DFT results

When HfCo2 [Fd-3m] (on the lattice of TiCo2) is calculated with DFT (PBEsol) (remark: without LO-TO splitting), the top zone-centre optical mode is 406 cm^-1.
We ran DFT (PBEsol) on Sn2HfTiO6 [I4mm] (on the lattice of Ge2HfTiO6) (remark: without LO-TO splitting) and found that its top zone-centre optical mode is 830 cm^-1.
When AuPdSn2 [P-31m] is calculated with DFT (PBE) (remark: without LO-TO splitting), the top zone-centre optical mode is 180 cm^-1.
We ran DFT (PBEsol) on ordered Ca0.5Sr0.5SnO3 [Fm-3m] (remark: without LO-TO splitting) and found that its top zone-centre optical mode is 833 cm^-1.
When RuCoNiSi6 [Imm2] is calculated with PET-OMat-S (machine-learned potential) (remark: without LO-TO splitting), the top zone-centre optical mode is 363 cm^-1.
When a sheet of CuO is calculated with DFT (PBEsol) (remark: without LO-TO splitting), the top zone-centre optical mode is 608 cm^-1.
We ran MACE-MPA-0 (machine-learned potential) on Hf2ZrTaO8 [Pmm2] (remark: without LO-TO splitting) and found that its top zone-centre optical mode is 680 cm^-1.
We ran DFT (PBE) on ordered Si2.25Ge0.75N4 [P1] (remark: without LO-TO splitting) and found that its top zone-centre optical mode is 993 cm^-1.
When InGaN2 [P3m1] is calculated with DFT (PBEsol) (remark: without LO-TO splitting), the top zone-centre optical mode is 646 cm^-1.
We ran DFT (PBEsol) on GeSi2 [Imm2] (remark: without LO-TO splitting) and found that its top zone-centre optical mode is 479 cm^-1.
When NaMoS3 [Pm-3m] (at 1.5 GPa) is calculated with DFT-LDA (remark: without LO-TO splitting), the top zone-centre optical mode is 390 cm^-1.
We ran PET-MAD-S 1.6 (machine-learned potential) on MgIn2S4 [Fd-3m] (remark: without LO-TO splitting) and found that its top zone-centre optical mode is 358 cm^-1.
When HfSnS2Se2 [P2/m] (-1.5% biaxial strain in the (100) plane) is calculated with PBE+D3(BJ) (remark: without LO-TO splitting), the top zone-centre optical mode is 313 cm^-1.
We ran DFT (PBEsol) on InGaP2 [P3m1] (+3% shear strain between [11-20] and [1-100]) (remark: without LO-TO splitting) and found that its top zone-centre optical mode is 353 cm^-1. As measured, unstrained InGaP2 (alloy, F-43m) has a highest zone-centre phonon of 372 cm⁻¹ (infrared transmission).
When In2AuSb [F-43m] is calculated with DFT (PBEsol) (remark: without LO-TO splitting), the top zone-centre optical mode is 102 cm^-1.
We ran DFT (PBE) on zinc-blende CdTe [F-43m] (remark: without LO-TO splitting) and found that its top zone-centre optical mode is 131 cm^-1. When CdTe (F-43m) is measured, the highest zone-centre phonon is 141 cm⁻¹ (Raman scattering).
When WHfO4 [P2/c] is calculated with MACE-MPA-0 (machine-learned potential) (remark: doubtful: it relaxed to a cell whose proportions differ from the given one's by over 8%; without LO-TO splitting), the top zone-centre optical mode is 678 cm^-1.
When InGaZnO4 [R3m] is calculated with CHGNet 0.3.0 (machine-learned potential) (remark: without LO-TO splitting), the top zone-centre optical mode is 569 cm^-1.
We ran PET-OMat-S (machine-learned potential) on V4C3N [Pm-3m] (remark: without LO-TO splitting) and found that its top zone-centre optical mode is 657 cm^-1.
We ran DFT (PBEsol) on beta-Si3N4 (+2.25% biaxial strain in the (11-20) plane) (remark: without LO-TO splitting) and found that its top zone-centre optical mode is 1005 cm^-1. In experiments on unstrained Si3N4 (P63/m), the highest zone-centre phonon is 1047 cm⁻¹ (Raman).
When rutile TiO2 [P4_2/mnm] is calculated with MACE-MPA-0 (machine-learned potential) (remark: without LO-TO splitting), the top zone-centre optical mode is 761 cm^-1. Experimentally, it has a highest zone-centre phonon of 826 cm⁻¹ (rutile, B2g, highest Raman-active mode).
We ran PET-OMat-S (machine-learned potential) on ordered Ge0.25Si0.75 [P3m1] (-2% biaxial strain in the (10-10) plane) (remark: without LO-TO splitting) and found that its top zone-centre optical mode is 497 cm^-1. Experiment gives Ge0.25Si0.75 (diamond-type random alloy, Fd-3m) a highest zone-centre phonon of 502 cm⁻¹ (film, 300 K, Raman scattering).
When KLaTi2O6 [Amm2] (+1% biaxial strain in the (001) plane, other dimensions held) is calculated with PET-OMAD-S (machine-learned potential) (remark: without LO-TO splitting), the top zone-centre optical mode is 680 cm^-1.
When SnSi3CGe3 [R3m] is calculated with PET-OMat-S (machine-learned potential) (remark: without LO-TO splitting), the top zone-centre optical mode is 543 cm^-1.
We ran Stillinger-Weber (force field) on ordered Cd0.5Zn0.5Se0.5Te0.5 [R3m] (remark: without LO-TO splitting) and found that its top zone-centre optical mode is 297 cm^-1.
We ran MACE-MPA-0 (machine-learned potential) on Pt3Pd2Ni2 [R3m] (remark: without LO-TO splitting) and found that its top zone-centre optical mode is 243 cm^-1.
We ran PBE+U on Zn2SeTe [P3m1] (remark: without LO-TO splitting) and found that its top zone-centre optical mode is 198 cm^-1.
We ran PET-OMat-S (machine-learned potential) on CdSnPBi [R3m] (on the lattice of CdSnPSb) (remark: without LO-TO splitting) and found that its top zone-centre optical mode is 300 cm^-1.
When Cd2SSe [P3m1] (+3% biaxial strain in the (11-20) plane) is calculated with PBE+D3 (remark: without LO-TO splitting), the top zone-centre optical mode is 248 cm^-1.
When silver subfluoride (Ag2F) [P-3m1] is calculated with DFT (PBE) (remark: without LO-TO splitting), the top zone-centre optical mode is 232 cm^-1.
We ran MACE-MPA-0 (machine-learned potential) on V6PdSi [Pm-3] (remark: without LO-TO splitting) and found that its top zone-centre optical mode is 293 cm^-1.
We ran PET-OMat-S (machine-learned potential) on BAl4As3Sb2 [R3m] (remark: without LO-TO splitting) and found that its top zone-centre optical mode is 593 cm^-1.